Simulation summary

With DFT-PBE, we obtain for Ba3CaMg2B3O9F3 [R3] a calculated smallest direct gap of 4.123 eV. Calculations on trigonal InGa3Al2N6 [P3m1] with SCAN yield a calculated smallest direct gap of 1.178 eV. With DFT-r2SCAN, we obtain for Cd2ZnTe3 [P3m1] a calculated smallest direct gap of 1.183 eV. Calculations on wurtzite AlN [P63mc] with DFT-HSE06 yield a calculated smallest direct gap of 5.396 eV. Experimentally, it has a band gap of 6.2 eV (wurtzite, 298 K). Calculations on tetragonal Cs2SnGeI6 [P4/m] with PBE0@PBE yield a calculated smallest direct gap of 1.299 eV. In experiments on Cs2SnGeI6 (alloy, R3m), the band gap is 1.5 eV (film, optical absorption). Calculations on orthorhombic hafnium silicate [Imm2] (lattice fixed to that of GeSiO4) with HSEsol yield a calculated smallest direct gap of 6.052 eV. Calculations on rhombohedral rubidium hexafluoroarsenate [R-3] (at 3 GPa) with GW (G₀W₀@PBE) yield a calculated smallest direct gap of 9.955 eV. Calculations on an atomically thin sheet of PbSnO2 (+3.2% equibiaxial in-plane strain) with GLLB-SC yield a calculated smallest direct gap of 4.459 eV. With DFT-HSE06, we obtain for trigonal ScInAl2O6 [P-3m1] (at 6 GPa) a calculated smallest direct gap of 5.028 eV. With DFT-PBEsol, we obtain for rhombohedral Li2TaNbO6 [R3] (+3% [1-100] uniaxial strain) a calculated smallest direct gap of 3.385 eV. With GW (G₀W₀@LDA), we obtain for zinc-blende indium phosphide ((001) biaxial strain, ε = -1%) a calculated smallest direct gap of 1.017 eV. In experiments on unstrained InP (sphalerite, F-43m), the band gap is 1.35 eV (at Γ). Calculations on B1 lead selenide with DFT-PBEsol yield a calculated smallest direct gap of 0.171 eV. As measured, PbSe (Fm-3m) has a smallest direct gap of 0.29 eV (rocksalt, 300 K, direct). Calculations on rhombohedral lithium metaarsenite [R-3m] (lattice fixed to that of LiSbO2) with DFT-PBE yield a calculated smallest direct gap of 1.487 eV. Calculations on beta-germanium nitride (+1% (0001) biaxial strain, out-of-plane dimension fixed) with HSE06@PBE yield a calculated smallest direct gap of 3.325 eV. Calculations on HgZnSeTe [P3m1] (on the lattice of CdZnSeTe) with DFT-r2SCAN yield a calculated smallest direct gap of 0.155 eV. With r²SCAN0, we obtain for rhombohedral BiSbSe3 [R3m] (remark: doubtful: the step to a band edge, which was taken from another method's bands, may not hold here) a calculated smallest direct gap of 0.839 eV. Calculations on cubic cesium lead bromide [Pm-3m] with HSE06@PBE yield a calculated smallest direct gap of 2.386 eV. Calculations on trigonal Mo2S2SeTe [P3m1] (+3% (0001) biaxial strain, out-of-plane dimension fixed) with DFT (LDA) (remark: doubtful: the gap is so narrow that the bands may be crossed or inverted) yield a calculated smallest direct gap of 0.965 eV. Calculations on tetragonal BaAg2GeS4 [I-42m] ((001) biaxial strain, ε = +1%) with DFT-PBE yield a calculated smallest direct gap of 1.211 eV. Calculations on trigonal Mo2SSe3 [P3m1] with GW (G₀W₀@PBE) yield a calculated smallest direct gap of 1.601 eV. With GW (G₀W₀@PBE), we obtain for trigonal TiZrS4 [P3m1] (-1.5% [11-20] uniaxial strain) a calculated smallest direct gap of 1.433 eV. With HSE06@PBE, we obtain for monoclinic InGaAl2N4 [Pm] a calculated smallest direct gap of 2.958 eV. With DFT-HSE06, we obtain for an atomically thin sheet of InSb3Te6 (remark: doubtful) a calculated smallest direct gap of 1.157 eV. With DFT-PBE, we obtain for an atomically thin sheet of SnSSe a calculated smallest direct gap of 1.370 eV.